Al8MoTi3 [Amm2]
functional: MACE-MPA-0 (machine-learned potential)
K_0: 131 GPa

HfZrTi2O8 [C222], -2% biaxial strain in the (100) plane
functional: vdW-DF
mean atomic volume: 13.2 Å³ per atom

Hf3NbO8 [I-42m], -1.5% uniaxial deformation along [001]
functional: DFT (PBEsol)
mean atomic volume: 10.7 Å³ per atom

SZn [P6_3mc], (0001) in-plane biaxial strain of +2%
functional: DFT (PBEsol)
lattice constant a: 3.864 Å
c-axis length: 48.89 Å
volumetric mass density: 4.094 g/cm^3
average distance from each atom to its closest neighbor: 2.327 Å
distance from sulfur to the closest atom in its first coordination shell: 2.325 Å
distance from S to its farthest first-shell neighbor: 2.349 Å
expt.: unstrained SZn (16-layer polytype, P63mc): a = 3.82, c = 50.08 Å (diffraction); unstrained SZn (phase not stated): density 4.09 g/cm³ (300 K)

CdF3Li [Pm-3m]
functional: DFT (PBE)
K_0: 57 GPa

F3In [Pm-3m]
functional: DFT (PBE)
remark: doubtful
hole conductivity effective mass (directional harmonic mean): 3.187 mₑ

HfN2W [P-6m2]
functional: DFT (LDA)
mean atomic volume: 10.4 Å³ per atom

CdMg2O3 [C2/m], (100) in-plane biaxial strain of -0.75%
functional: DFT (PBEsol)
electron effective mass: 0.26 mₑ

Zn4S2SeTe [R3m]
functional: DFT (PBEsol)
hole conductivity effective mass (directional harmonic mean): 0.240 mₑ

S2W [P6_3/mmc], (0001) in-plane biaxial strain of -1.2%
functional: DFT (PBEsol)
theoretical bandgap energy: 0.88 eV
expt.: S2W (P63/mmc): band gap 1.3 eV (single crystal, p-type)

Mg2TiGeO6 [R3], -0.5% biaxial strain in the (0001) plane
functional: DFT (PBE)
electron effective mass: 1.39 mₑ

Au10CdSn [C2]
functional: SevenNet-l3i5 (machine-learned potential)
remark: without LO-TO splitting
highest phonon wavenumber at q = 0 (without LO–TO splitting): 139 cm^-1

Sn2SSeTe2 [P3m1]
functional: PBE+D3(BJ)
N(E) within ~0.4 eV of E_F: 0.408 states/eV per atom

AlN4Sc2Y [I4/mmm]
functional: r²SCAN+D3(BJ)
remark: without LO-TO splitting
highest phonon wavenumber at q = 0 (without LO–TO splitting): 562 cm^-1

NbO6Pb2Sn [P4/mmm], at a pressure of 12 GPa
functional: r²SCAN+rVV10
theoretical bandgap energy: 0.00 eV

N4TaTi3 [P-3m1]
functional: RPBE
N(E) within ~0.2 eV of E_F: 0.606 states/eV per atom

Mo4S3Se5 [Pm], -0.5% uniaxial strain along [100]
functional: PBE+D3(BJ)
distance from S to its farthest first-shell neighbor: 2.404 Å
mean strain normal to the load axis: 0.095 %

NbSi8W3 [C2/m]
functional: DFT (PBE)
N(E) within ~0.4 eV of E_F: 0.222 states/eV per atom

La2O6ScTi [P4/mmm]
functional: PET-OMat-S (machine-learned potential)
remark: without LO-TO splitting
highest phonon wavenumber at q = 0 (without LO–TO splitting): 707 cm^-1

GaIn2N5Sc2 [R3m], (0001) in-plane biaxial strain of +1%
functional: DFT (r2SCAN)
theoretical bandgap energy: 1.52 eV

MoSe12W3 [P4]
functional: revPBE
theoretical E_g (direct): 0.404 eV

2H-SiC [P63mc], -0.5% uniaxial strain along [0001]
functional: Tersoff (force field)
lowest zone-center optical phonon frequency (negative if imaginary): 342.9 cm^-1

AlAs2Ga [Cm]
functional: GFN1-xTB (tight binding)
total energy with respect to the Cm configuration with 44% unlike-atom pairs: -2.040 meV/atom

GeSi3O8 [C2/m], -1.6% biaxial strain in the (001) plane
functional: DFT (PBEsol)
distance from O to its farthest first-shell neighbor: 1.901 Å
strain along the (001) plane normal: 1.592 %

C3GeSi4 [Amm2], +2.4% uniaxial deformation along [010]
functional: DFT (r2SCAN)
mean atomic volume: 12.8 Å³ per atom

Na2NbS6Ta [R3]
functional: SevenNet-0 (machine-learned potential)
C11: 56.96 GPa
C12: 39.21 GPa
C13: 31.28 GPa
C33: 62.04 GPa
C44: -6.73 GPa

BrCu [P6_3mc], using the CuCl cell parameters
functional: AM05
lowest zone-center optical phonon frequency (negative if imaginary): -28.24 cm^-1

rock-salt ZrN [Fm-3m], +0.75% uniaxial strain along [001]
functional: revPBE
N(E) within ~0.2 eV of E_F: 0.345 states/eV per atom
mean Fermi velocity ⟨v_F⟩: 9.872 10⁵ m/s
E(ε) − E(0): 0.971 meV/atom
stress along the uniaxial loading direction (positive for tension): 3.388 GPa

Hf2O7Pb3 [I4/mmm]
functional: LAK
remark: doubtful: it includes the strain energy of another functional's geometry
enthalpy of formation: -2.62 eV/atom

CsF2N2Re [C2/c]
functional: PBE0@PBE
theoretical E_g (direct): 2.650 eV

AuCu [P4/mmm], using the NiCu cell parameters
functional: PW91
N(E) within ~0.2 eV of E_F: 0.205 states/eV per atom
mean Fermi velocity ⟨v_F⟩: 12.65 10⁵ m/s

Mg2SSe [R-3m], (11-20) in-plane biaxial strain of +2.4%
functional: DFT (PBEsol)
hole conductivity effective mass (directional harmonic mean): 0.385 mₑ
E(ε) − E(0): 9.800 meV/atom
mean biaxial stress (tension positive): 3.367 GPa